Crystal & Space group & Case & Method & Result & lab value \\
\hline
hcp Y & P63/mmc & - & DFT (PBE) & net magnetic moment μ 0.00 Bohr magnetons per atom & - \\
NaCl-type silver fluoride & - & - & HSEsol & ΔEf -0.99 eV atom⁻¹ & formation enthalpy = -205 kJ/mol, or -1.06 eV per atom (at 298 K, from a thermochemical table) \\
chalcopyrite copper indium telluride & - & - & vdW-DF3-opt2 & elastic modulus C33 61.8 GPa; elastic modulus C44 26.0 GPa; elastic modulus C66 26.6 GPa & - \\
BaSO4 & Pnma & - & HSEsol & calculated Eg^dir 8.25 eV & - \\
Rb2AgVS4 & Fddd & - & hybrid DFT (HSE06) & lattice constant a 5.859 Å; length of lattice vector b 13.643 Å; unit cell dimension c 23.529 Å & a = 5.82, b = 13.359, c = 23.184 Å (diffraction, on the paper's own axes) \\
spinel-type potassium tetracyanozincate & - & - & PBE0 & ΔEf -0.15 eV atom⁻¹ & formation enthalpy = -100 kJ/mol (298 K) \\
IrS2 & Pnma & - & MACE-MPA-0 (a learned potential that was trained on PBE), at its own relaxed structure and not DFT's & ΔEf -0.35 eV atom⁻¹ & formation enthalpy = -138 kJ/mol \\
sodium trihydrogen selenite & P2_1/c & on the r2SCAN structure & HISS & calculated band gap 6.54 eV & optical gap = 4.95 eV (α, single crystal, 293 K, optical absorption edge) \\
LiNb3O8 & P21/c & - & DFT (PBE) & εs 38.1 & static permittivity = 34 (ceramic, at microwave frequency) \\
monoclinic zinc diarsenide & - & - & revTPSS & lattice constant a 9.276 Å; length of lattice vector b 7.686 Å; unit cell dimension c 8.019 Å; ∠(a, c) 102.49 deg & a = 9.287, b = 7.691, c = 8.01 Å (X-ray diffraction, on the paper's own axes) \\
bismuthinite (bismuth sulfide) & - & - & DFT (PBEsol) & isotropic shear modulus 20.9 GPa; E_iso 52.9 GPa; polycrystalline Poisson's ratio ν 0.268; elastic modulus C11 46.7 GPa; elastic modulus C12 24.7 GPa; elastic modulus C13 20.4 GPa & Young's modulus = 41.5 GPa \\
rutile-type iron(II) fluoride & - & - & r²SCAN0 & V/N 12.0 Å³ per atom & volume = 12.16 Å³/atom (diffraction) \\
Sn3ZnCs2Se8 & P2_12_12_1 & - & MS2 & ΔEf -0.71 eV atom⁻¹ & - \\
beta-brass (ZnCu) & Pm-3m & - & optB88-vdW & elastic modulus C33 121 GPa; elastic modulus C44 75.0 GPa; elastic modulus C66 75.0 GPa & C44 = 82.4 GPa (bcc, single crystal, ordered) \\
L21 AlZrPd2 & - & - & BLYP & ΔEf -0.81 eV atom⁻¹ & - \\
CaTi2O4-type magnesium chromite & - & - & B3LYP & V/N 9.5 Å³ per atom & MgCr2O4 (Fd-3m): volume = 10.32 Å³/atom (293 K, diffraction) \\